Simulation summary

Formula, Symmetry, Case, Method, Remark, Result, lab value
tungsten niobium telluride (WNb3Te8), Imm2, -, LDA, -, calculated band gap 0.0 eV, -
Pb3ZrNb2O9, Cmmm, +2.4% biaxial strain in the (001) plane, PET-OMat-S (machine-learned potential), -, "energy relative to the unstrained cell 15.68 meV/atom; mean in-plane stress, positive in tension 7.003 GPa", -
hafnium zirconium sulfide (Hf2ZrS6), P-3m1, -, PBE+D3(BJ), -, calculated band gap 0.7 eV, -
α-MoSi2, I4/mmm, +2% biaxial strain in the (110) plane, AM05, -, density of states within about 0.2 eV of the Fermi level 0.099 states/eV per atom, -
indium gallium arsenide (InGa2As3), P3m1, -, PBEsol, doubtful, elastic constant C44 30.75 GPa; Poisson's ratio (Hill average) 0.284; Vickers hardness (empirical estimate) 4.784 GPa; longitudinal speed of sound in a polycrystal 4.412 km/s; transverse speed of sound in a polycrystal 2.421 km/s; elastic Debye temperature 276.6 K, -
gallium aluminum nitride (Ga3AlN4), Cm, (001)-plane biaxial strain: +2%, PBE, -, volume 12 Å³ per atom, -
cadmium zinc tin oxide (CdZnSnO4), Pmc21, 4 GPa, MACE-MPA-0+D3(BJ) (machine-learned potential), -, volume 12 Å³ per atom, -
calcium tin oxide (CaSnO2), P4mm, -, PBE0@PBE, -, calculated band gap 2.9 eV, -
KBe2BO3F2, R32, initial structure: C2, PBEsol, -, energy relative to the R-3c structure 0.00 meV/atom, -
BeNi, Pm-3m, -, AM05, -, volume 9 Å³ per atom, -
In4Ga2P3As3, Cm, "-1.5% biaxial strain in the (001) plane, other dimensions held", PBEsol, -, mean distance to the nearest neighbour 2.469 Å; shortest distance from In to its first shell of neighbours 2.506 Å; longest distance from In to its first shell of neighbours 2.597 Å, -
hexagonal ZnTe, P63mc, -, PBEsol, -, density 5.766 g/cm³; mean distance to the nearest neighbour 2.622 Å; lattice constant a 4.272 Å; lattice constant c 7.032 Å; mean distance from the Zn site to its 4 nearest neighbours 2.623 Å, "a = 4.27, c = 6.99 Å (diffraction); ZnTe (F-43m): density 5.72 g/cm³"
scandium indium oxide (ScIn3O6), R32, ordered R32 structure with 38% unlike-atom pairs, TPSS, doubtful: it includes the strain energy of another functional's geometry, formation energy -2.1 eV per atom, -
Ge3Si, P-6m2, +2% [0001] uniaxial strain, PBE, -, "energy relative to the unstrained cell 4.120 meV/atom; uniaxial stress, positive in tension 2.840 GPa", -
c-BAs, -, "+2.25% shear, axes [110] and [001]", LDA, doubtful, electron effective mass 0.29 electron masses, -
scandium aluminum oxide (ScAlO3), R3c, (0001)-plane biaxial strain: +1.6%, PET-OMat-S (machine-learned potential), -, "energy relative to the unstrained cell 7.232 meV/atom; mean in-plane stress, positive in tension 6.983 GPa", -